First-principles data

B2 FeCo (Pm-3m); MEAM (force field); bulk modulus 215 GPa [lab value: bulk modulus 188 GPa (300 K)]
Au3NiCu4Sn4 (Amm2); SevenNet-l3i5 (machine-learned potential); bulk modulus 98 GPa
NaAgO (P4/mmm); SevenNet-l3i5 (machine-learned potential); bulk modulus 53 GPa
silica (P6222); BKS (force field); bulk modulus 173 GPa [lab value: bulk modulus 54 GPa (high quartz, high-temperature phase)]
Ti3AlB2 (P63/mmc); PET-MAD-S 1.6 (machine-learned potential); bulk modulus 117 GPa
LaSc2N3 (P-3m1), keeping the YSc2N3 lattice; MACE-MPA-0 (machine-learned potential); bulk modulus 213 GPa
AlNi2Cu2 (R-3m); PET-OMat-S (machine-learned potential); bulk modulus 149 GPa
SiGe (P-3m1); DFT (r2SCAN); bulk modulus 85 GPa
ZrPdTe2S2 (P2/m); PET-OMat-S (machine-learned potential); bulk modulus 34 GPa
Cd2SnMgO4 (Pmm2); MACE-MPA-0 (machine-learned potential); bulk modulus 52 GPa
Ti3Mo5 (C2/m); EAM (force field); bulk modulus 186 GPa
Ta2VC2Si (I4mm); MACE-MPA-0 (machine-learned potential); bulk modulus 236 GPa
sphalerite-type cadmium selenide; DFT (LDA); bulk modulus 56 GPa [lab value: CdSe (P63mc): bulk modulus 53 GPa]
InAl2BAs4 (P3m1); PET-MAD-S 1.6 (machine-learned potential); bulk modulus 73 GPa
WMoN2 (Pmm2); MACE-MPA-0 (machine-learned potential); bulk modulus 439 GPa
GaAl3Sb2As2 (Amm2); MACE-MPA-0 (machine-learned potential); bulk modulus 58 GPa